Relaxed structures from a DFT study of interstitial Mg in BN (P63/mmc)

They can include metastable forms and reference structures, such as a clean host or a free molecule. Learned potentials proposed many of the starting structures, and made any amorphous part.

A periodic cell (B48MgN48, charge +1, net moment 1 μB), relaxed in DD-RSH-CAM with forces of up to 0.32 eV/Å left:
97
Lattice="3.7508 -6.4965 6.5286 -7.5016 0 6.5286 -5.001 -8.662 0" pbc="T T T"
B -3.768 -9.379 1.628
N -6.267 -7.932 1.624
N -3.766 -7.934 1.621
B -5.016 -7.212 1.62
B -2.518 -7.21 1.636
N -2.515 -5.769 1.63
B -3.765 -5.047 1.647
B -1.268 -5.043 1.642
N -1.266 -3.604 1.623
B -2.514 -2.88 1.629
B -0.016 -2.88 1.636
N -2.517 -1.437 1.621
N -0.015 -1.438 1.61
B -1.264 -0.716 1.617
N -5.017 -5.769 1.662
N -3.766 -3.603 1.656
N -6.275 -9.35 4.707
N -3.74 -9.351 4.727
B -6.296 -7.922 4.655
B -3.717 -7.924 4.653
B -3.761 -12.264 4.841
N -5.007 -11.565 4.777
B -7.521 -10.089 4.785
B -2.493 -10.09 4.811
N -8.764 -9.364 4.846
B -8.771 -7.922 4.845
B -1.243 -7.925 4.841
N -7.52 -7.194 4.779
N -5.006 -7.222 4.849
N -2.491 -7.198 4.761
B -2.498 -5.756 4.833
B -1.25 -3.601 4.816
N -2.505 -2.869 4.843
N -2.508 -11.53 4.877
B -5.01 -10.123 4.934
N -1.248 -9.366 4.866
N 0.001 -7.205 4.899
B -7.511 -5.754 4.886
B -5.004 -5.75 4.889
B -0.003 -5.761 4.884
N -6.254 -5.041 4.918
N -3.755 -5.04 4.88
N -1.255 -5.044 4.854
N 1.248 -5.044 4.894
B -6.251 -3.593 4.947
B -3.752 -3.59 4.891
N -5.004 -2.871 4.928
B -5.009 -1.427 4.914
Mg -4.992 -8.67 6.559
B -3.765 -13.709 8.186
N -10.015 -10.1 8.188
B -8.773 -9.378 8.245
N -8.764 -7.935 8.205
N -1.267 -7.934 8.223
B -7.531 -7.205 8.237
B -0.01 -7.211 8.178
N -7.515 -5.772 8.209
N -2.514 -5.77 8.244
N -0.015 -5.768 8.186
B -6.273 -5.037 8.246
B -1.259 -5.046 8.227
N -6.265 -3.603 8.191
N -3.763 -3.604 8.244
B -5.016 -2.88 8.21
N -6.263 -12.263 8.279
N -3.767 -12.263 8.255
B -7.516 -11.551 8.291
B -5.013 -11.555 8.327
B -2.512 -11.552 8.265
N -7.52 -10.103 8.35
B -1.255 -9.378 8.251
N -6.253 -7.943 8.306
N -3.774 -7.944 8.316
B -2.497 -7.204 8.258
N -5.015 -5.761 8.329
B -3.758 -5.039 8.274
N -2.508 -10.104 8.352
B -5.015 -7.176 8.43
N -5.013 -10.094 8.471
B -6.29 -9.4 8.479
B -3.737 -9.402 8.491
N -6.262 -13.696 11.447
B -7.511 -14.418 11.47
N -8.759 -13.696 11.472
B -8.761 -12.252 11.456
B -6.259 -12.254 11.468
N -7.507 -11.532 11.473
N -5.005 -11.532 11.472
B -7.504 -10.091 11.462
B -5.004 -10.091 11.497
N -6.253 -9.369 11.484
N -3.752 -9.37 11.487
B -6.253 -7.925 11.477
B -3.752 -7.925 11.495
N -5.002 -7.205 11.473
N -2.506 -7.201 11.471
B -5.006 -5.758 11.464

A periodic cell (B48MgN48, net moment 2 μB), relaxed in DD-RSH-CAM with forces of up to 0.12 eV/Å left:
97
Lattice="3.7508 -6.4965 6.5286 -7.5016 0 6.5286 -5.001 -8.662 0" pbc="T T T"
N -6.249 -7.938 1.63
B -4.999 -7.215 1.642
N -4.998 -5.772 1.608
N -2.498 -5.772 1.612
B -3.748 -5.05 1.598
B -1.249 -5.052 1.608
N -3.748 -3.605 1.585
N -1.249 -3.607 1.608
B -2.499 -2.883 1.591
N -2.498 -1.441 1.596
B -1.248 -0.718 1.649
N -3.749 -7.934 1.704
B -2.498 -7.215 1.675
B -0.007 -2.884 1.685
N 0.004 -1.439 1.728
B -3.745 -9.371 1.804
B -6.252 -3.637 4.63
B -3.724 -3.639 4.637
N -4.988 -2.927 4.64
B -7.488 -10.094 4.744
N -8.718 -9.369 4.692
B -4.987 -5.79 4.744
N -6.241 -5.07 4.709
N -3.731 -5.073 4.725
N -6.234 -9.386 4.831
B -8.735 -7.943 4.762
B -6.237 -7.944 4.819
N -7.485 -7.22 4.792
N -4.985 -7.224 4.834
B -7.495 -5.786 4.778
B -2.48 -5.788 4.828
N -2.493 -2.891 4.757
N -4.99 -11.551 4.935
B -4.988 -10.107 4.918
B -3.737 -7.947 4.902
B -1.234 -7.945 4.935
N -2.485 -7.226 4.897
N 0.013 -7.219 4.908
B 0.013 -5.774 4.908
N -1.239 -5.054 4.864
N 1.26 -5.051 4.945
B -1.237 -3.61 4.853
B -4.989 -1.421 4.863
B -3.734 -12.268 5.008
B -2.487 -10.111 5.046
N -3.738 -9.387 4.975
N -1.235 -9.386 4.99
N -2.489 -11.548 5.157
Mg -4.987 -2.69 6.719
B -3.749 -13.712 8.134
N -3.75 -12.269 8.134
B -4.997 -11.545 8.149
B -2.499 -11.547 8.118
N -2.5 -10.101 8.124
B -3.75 -9.379 8.129
B -1.249 -9.379 8.111
N -3.75 -7.936 8.129
N -1.249 -7.937 8.104
B -2.497 -7.216 8.125
B 0.001 -7.214 8.12
N -7.498 -5.772 8.144
N -2.5 -5.77 8.129
N 0.001 -5.77 8.118
B -1.248 -5.05 8.136
N -6.248 -12.267 8.163
B -7.49 -11.546 8.239
N -5.001 -10.102 8.153
B -6.249 -9.38 8.198
N -8.749 -7.935 8.237
N -6.251 -7.937 8.172
B -7.5 -7.216 8.179
B -4.999 -7.217 8.157
N -4.999 -5.771 8.181
B -6.253 -5.052 8.181
B -3.744 -5.052 8.187
N -6.247 -3.601 8.213
N -3.751 -3.6 8.233
N -7.501 -10.101 8.279
B -8.753 -9.372 8.342
N -10 -10.097 8.464
B -10.006 -11.588 8.825
N -2.513 -7.2 11.232
B -7.501 -14.434 11.331
N -3.732 -9.386 11.275
B -3.741 -7.925 11.276
N -8.746 -13.707 11.432
N -6.24 -13.715 11.354
B -6.24 -12.277 11.403
N -4.987 -11.55 11.359
B -4.988 -10.107 11.356
N -6.236 -9.385 11.422
B -6.239 -7.94 11.412
N -4.995 -7.215 11.366
B -4.991 -5.77 11.426
B -8.746 -12.268 11.532
N -7.489 -11.551 11.48
B -7.487 -10.109 11.481

A periodic cell (B48MgN48, charge -1, net moment 1 μB), relaxed in DD-RSH-CAM:
97
Lattice="3.7508 -6.4965 6.5286 -7.5016 0 6.5286 -5.001 -8.662 0" pbc="T T T"
N -6.267 -7.938 1.512
B -5.017 -7.213 1.536
N -5.01 -5.768 1.53
B -3.768 -9.379 1.618
N -3.767 -7.936 1.579
B -2.516 -7.215 1.621
N -2.519 -5.771 1.607
B -1.267 -5.05 1.602
B -3.766 -5.045 1.578
N -3.773 -3.6 1.594
N -1.271 -3.602 1.613
B -2.523 -2.878 1.59
B -0.02 -2.879 1.614
N -2.524 -1.435 1.58
N -0.018 -1.437 1.588
B -1.27 -0.716 1.571
B -7.713 -5.659 4.244
N -7.557 -7.193 4.514
N -6.292 -5.02 4.534
B -6.312 -7.9 4.594
N -5.029 -7.2 4.641
B -5.064 -5.751 4.646
B -7.51 -10.083 4.729
N -6.29 -9.351 4.656
B -3.778 -7.925 4.739
B -1.265 -3.628 4.708
B -3.745 -12.286 4.785
N -5.009 -11.577 4.779
N -8.763 -9.378 4.807
N -3.749 -9.36 4.777
B -8.751 -7.919 4.755
N -2.514 -7.211 4.809
B -2.527 -5.775 4.784
B -0.006 -5.782 4.834
N -1.261 -5.063 4.776
N 1.249 -5.063 4.83
N -3.773 -5.047 4.763
B -6.264 -3.623 4.79
B -3.76 -3.608 4.8
N -2.497 -2.885 4.784
N -2.512 -11.543 4.874
B -2.517 -10.084 4.856
N -1.262 -9.373 4.936
B -1.266 -7.933 4.892
N -0.008 -7.216 4.918
N -5.003 -2.886 4.854
B -5.001 -1.443 4.878
B -5.032 -10.058 4.952
N -8.792 -5.03 5.155
Mg -5.2 -11.281 6.917
N -3.754 -12.263 8.006
B -3.76 -13.711 8.072
B -2.503 -11.545 8.097
B -0.023 -7.208 8.144
N -10.013 -10.1 8.213
N -2.52 -10.096 8.207
B -1.274 -9.374 8.163
N -8.767 -7.941 8.23
N -1.275 -7.929 8.175
B -2.525 -7.21 8.227
N -7.519 -5.775 8.2
N -5.023 -5.767 8.241
N -0.02 -5.766 8.16
B -6.275 -5.047 8.2
N -6.268 -3.602 8.181
B -5.014 -2.88 8.232
B -8.759 -9.383 8.298
N -3.771 -7.931 8.298
B -7.515 -7.219 8.256
B -5.022 -7.212 8.304
N -2.521 -5.766 8.254
B -3.772 -5.045 8.273
B -1.267 -5.048 8.324
N -3.758 -3.602 8.315
B -3.764 -9.374 8.404
N -6.263 -7.945 8.364
N -6.23 -12.279 8.526
B -7.498 -11.558 8.477
N -7.506 -10.106 8.465
B -6.239 -9.389 8.536
N -4.977 -10.112 8.674
B -4.769 -11.687 9.088
B -4.997 -5.782 11.442
B -7.496 -14.431 11.465
N -8.757 -13.712 11.472
N -6.262 -13.702 11.452
B -8.761 -12.265 11.491
N -3.759 -9.383 11.484
B -6.258 -7.938 11.52
B -3.749 -7.95 11.485
N -5.003 -7.219 11.493
N -2.502 -7.217 11.451
B -6.257 -12.249 11.603
N -7.526 -11.539 11.59
B -7.516 -10.096 11.567
B -5.02 -10.113 11.617
N -6.27 -9.368 11.615

A periodic cell (B48MgN48, charge -2), relaxed in DD-RSH-CAM:
97
Lattice="3.7508 -6.4965 6.5286 -7.5016 0 6.5286 -5.001 -8.662 0" pbc="T T T"
N -6.268 -7.937 1.512
B -5.019 -7.215 1.539
N -5.012 -5.769 1.535
B -3.768 -9.382 1.624
N -3.766 -7.937 1.578
B -2.516 -7.218 1.623
N -2.52 -5.773 1.6
B -1.267 -5.051 1.588
B -3.768 -5.047 1.575
N -3.776 -3.601 1.588
N -1.272 -3.604 1.59
B -2.524 -2.879 1.577
B -0.019 -2.879 1.609
N -2.527 -1.436 1.569
N -0.017 -1.439 1.574
B -1.269 -0.717 1.579
B -7.719 -5.661 4.26
N -7.561 -7.19 4.517
N -6.293 -5.019 4.549
N -5.002 -11.591 4.622
N -6.292 -9.346 4.563
B -6.312 -7.914 4.554
N -5.029 -7.199 4.623
B -5.062 -5.756 4.643
B -1.245 -3.624 4.621
B -3.761 -12.283 4.708
B -7.497 -10.077 4.671
N -3.747 -9.357 4.729
B -3.776 -7.938 4.704
N -1.258 -5.068 4.729
N -3.77 -5.047 4.743
N -2.492 -2.884 4.721
B -2.531 -10.079 4.829
N -8.764 -9.378 4.786
B -8.75 -7.919 4.756
N -2.51 -7.211 4.784
B -2.522 -5.776 4.755
B -0.005 -5.783 4.805
N 1.252 -5.071 4.792
B -6.261 -3.625 4.805
B -3.748 -3.605 4.773
N -2.516 -11.544 4.854
N -1.262 -9.373 4.929
B -1.266 -7.934 4.881
N -0.007 -7.218 4.913
N -5 -2.886 4.851
B -4.996 -1.443 4.875
B -5.05 -10.068 5.07
N -8.795 -5.031 5.181
Mg -5.191 -11.191 6.951
N -3.755 -12.261 8.048
B -3.761 -13.704 8.091
B -2.509 -11.547 8.121
B -0.024 -7.206 8.146
N -10.01 -10.103 8.211
N -2.524 -10.097 8.237
B -1.28 -9.376 8.171
N -8.765 -7.944 8.239
N -1.277 -7.93 8.18
B -2.527 -7.21 8.24
N -7.518 -5.777 8.191
N -5.022 -5.769 8.239
N -0.021 -5.765 8.173
B -6.273 -5.048 8.188
N -6.264 -3.604 8.157
B -5.011 -2.882 8.225
B -8.755 -9.388 8.318
N -3.772 -7.932 8.325
B -7.513 -7.223 8.266
B -5.022 -7.215 8.32
N -2.521 -5.765 8.266
B -3.771 -5.045 8.276
N -3.755 -3.603 8.319
B -3.773 -9.378 8.445
N -6.263 -7.946 8.394
B -1.265 -5.042 8.351
B -7.493 -11.559 8.511
N -7.505 -10.106 8.514
N -6.232 -12.281 8.587
B -6.231 -9.393 8.58
N -4.973 -10.106 8.793
B -4.772 -11.688 9.137
B -5.001 -5.782 11.435
B -7.497 -14.43 11.475
N -8.759 -13.712 11.473
N -6.263 -13.702 11.469
B -8.772 -12.261 11.491
N -3.756 -9.383 11.516
B -3.748 -7.951 11.504
B -6.259 -7.939 11.529
N -5.002 -7.221 11.502
N -2.501 -7.217 11.462
B -6.262 -12.249 11.621
N -7.531 -11.539 11.604
B -7.52 -10.094 11.577
B -5.021 -10.114 11.638
N -6.272 -9.368 11.638

A periodic cell (B48MgN48), relaxed in DD-RSH-CAM with forces of up to 0.24 eV/Å left:
97
Lattice="3.7508 -6.4965 6.5286 -7.5016 0 6.5286 -5.001 -8.662 0" pbc="T T T"
N -3.742 -3.606 1.517
N -6.249 -7.936 1.612
B -4.995 -7.218 1.618
N -4.995 -5.774 1.555
N -2.49 -5.775 1.599
B -3.742 -5.051 1.552
B -2.491 -2.883 1.575
N -2.496 -1.438 1.571
N -3.744 -7.945 1.695
B -2.495 -7.218 1.675
B -1.241 -5.048 1.654
N -1.235 -3.603 1.657
B -1.248 -0.716 1.659
B -3.749 -9.383 1.83
B 0.007 -2.88 1.812
N -0.001 -1.438 1.806
N -4.989 -2.883 4.332
B -6.25 -3.613 4.506
B -3.727 -3.614 4.531
B -4.989 -1.432 4.509
N -8.738 -9.382 4.617
N -6.239 -5.055 4.601
N -3.735 -5.056 4.627
N -2.482 -2.887 4.649
B -7.487 -10.106 4.693
B -8.739 -7.941 4.747
B -7.488 -5.775 4.734
B -4.988 -5.776 4.668
N -6.242 -9.385 4.833
B -6.24 -7.94 4.809
N -7.489 -7.218 4.781
N -4.99 -7.216 4.807
B -2.49 -5.775 4.79
B -1.24 -3.61 4.826
B -4.992 -10.106 4.924
B -3.741 -7.938 4.892
B -1.238 -7.941 4.94
N -2.489 -7.217 4.886
N 0.013 -7.219 4.926
B 0.011 -5.775 4.93
N -1.24 -5.053 4.858
B -3.742 -12.273 5.028
N -4.994 -11.551 4.956
B -2.49 -10.105 5.034
N -3.742 -9.381 4.974
N -1.237 -9.385 4.99
N 1.264 -5.056 4.988
N -2.487 -11.553 5.104
Mg -5.002 -2.885 6.724
N -2.5 -10.101 8.047
N -1.252 -7.928 8.044
B -3.751 -13.709 8.108
N -3.754 -12.266 8.1
B -5.006 -11.543 8.148
B -2.499 -11.546 8.068
N -5.004 -10.1 8.147
B -3.751 -9.378 8.093
B -1.246 -9.377 8.051
N -3.753 -7.932 8.115
B -2.504 -7.206 8.105
B 0.001 -7.211 8.074
N -0.004 -5.766 8.1
N -6.262 -12.261 8.216
B -6.25 -9.378 8.232
N -6.25 -7.935 8.214
B -7.498 -7.214 8.231
B -5 -7.212 8.217
N -7.492 -5.767 8.241
N -2.509 -5.759 8.183
B -1.255 -5.042 8.164
N -8.749 -7.944 8.254
N -4.999 -5.772 8.342
B -3.754 -5.044 8.34
B -7.506 -11.541 8.361
N -7.498 -10.1 8.36
B -8.749 -9.383 8.374
B -6.245 -5.046 8.36
N -10.002 -10.125 8.557
N -6.229 -3.592 8.552
N -3.771 -3.593 8.553
B -10.002 -11.545 8.913
N -3.743 -9.383 11.154
B -3.74 -7.94 11.233
N -2.49 -7.215 11.168
B -7.487 -14.439 11.343
N -4.985 -11.55 11.334
B -4.988 -10.107 11.308
N -6.237 -13.717 11.355
B -6.235 -12.273 11.41
N -6.234 -9.386 11.417
B -6.237 -7.942 11.426
N -4.984 -7.222 11.392
N -8.734 -13.721 11.485
N -7.484 -11.552 11.505
B -7.486 -10.107 11.489
B -4.986 -5.779 11.47
B -8.735 -12.277 11.557

A periodic cell (B48MgN48, charge -2, net moment 2 μB), relaxed in DD-RSH-CAM:
97
Lattice="3.7508 -6.4965 6.5286 -7.5016 0 6.5286 -5.001 -8.662 0" pbc="T T T"
N -6.267 -7.937 1.515
B -5.018 -7.211 1.537
N -5.014 -5.767 1.523
B -3.765 -9.378 1.627
N -3.766 -7.935 1.582
B -2.515 -7.213 1.624
N -2.519 -5.769 1.606
B -3.768 -5.044 1.574
B -1.267 -5.046 1.613
N -3.774 -3.599 1.586
N -1.269 -3.6 1.612
B -2.521 -2.877 1.604
B -0.018 -2.879 1.63
N -2.524 -1.433 1.581
N -0.016 -1.436 1.594
B -1.269 -0.715 1.579
B -7.705 -5.654 4.247
N -7.557 -7.192 4.515
N -6.29 -5.02 4.542
N -6.288 -9.354 4.648
B -6.311 -7.909 4.592
N -5.027 -7.203 4.636
B -5.055 -5.751 4.642
N -4.98 -11.558 4.716
B -7.517 -10.094 4.682
B -3.772 -7.928 4.723
N -3.772 -5.047 4.742
B -3.756 -3.597 4.74
N -2.526 -2.873 4.697
B -3.75 -12.269 4.753
B -2.511 -10.084 4.843
N -8.771 -9.373 4.775
N -3.739 -9.357 4.756
B -8.753 -7.919 4.752
N -2.51 -7.216 4.787
B -2.513 -5.772 4.758
B -0.016 -5.779 4.818
N -1.26 -5.081 4.763
N 1.248 -5.06 4.827
B -6.264 -3.621 4.778
N -5.013 -2.88 4.813
N -2.499 -11.539 4.854
B -5.017 -10.075 4.928
N -1.256 -9.374 4.934
B -1.263 -7.933 4.88
N -0.005 -7.221 4.9
B -1.265 -3.617 4.942
B -5.004 -1.441 4.852
N -8.792 -5.03 5.16
Mg -5.287 -11.377 6.888
N -3.763 -12.265 8.013
B -3.762 -13.708 8.082
B -2.514 -11.546 8.085
N -10.01 -10.099 8.223
N -2.522 -10.096 8.191
B -1.276 -9.374 8.154
N -8.764 -7.941 8.231
N -1.275 -7.928 8.171
B -2.524 -7.206 8.224
B -0.023 -7.203 8.151
N -7.517 -5.773 8.197
N -5.021 -5.766 8.238
N -0.021 -5.763 8.184
B -6.272 -5.045 8.2
N -6.263 -3.6 8.179
B -5.007 -2.881 8.245
B -8.754 -9.385 8.311
N -3.771 -7.931 8.279
B -7.513 -7.217 8.254
B -5.02 -7.211 8.291
N -2.519 -5.763 8.276
B -3.768 -5.043 8.288
N -3.752 -3.601 8.344
B -3.77 -9.378 8.379
N -6.262 -7.944 8.351
B -1.265 -5.039 8.374
B -7.486 -11.562 8.531
N -7.503 -10.106 8.492
B -6.234 -9.392 8.531
N -6.232 -12.288 8.67
N -4.977 -10.113 8.668
B -4.77 -11.679 9.109
N -2.508 -7.214 11.447
B -5.006 -5.775 11.443
B -7.499 -14.429 11.473
N -8.758 -13.71 11.478
N -6.263 -13.704 11.473
B -8.761 -12.261 11.493
N -3.761 -9.382 11.481
B -6.259 -7.938 11.514
B -3.753 -7.948 11.482
N -5.005 -7.217 11.492
B -6.256 -12.25 11.614
N -7.524 -11.539 11.608
B -7.514 -10.096 11.574
B -5.019 -10.113 11.62
N -6.268 -9.369 11.618
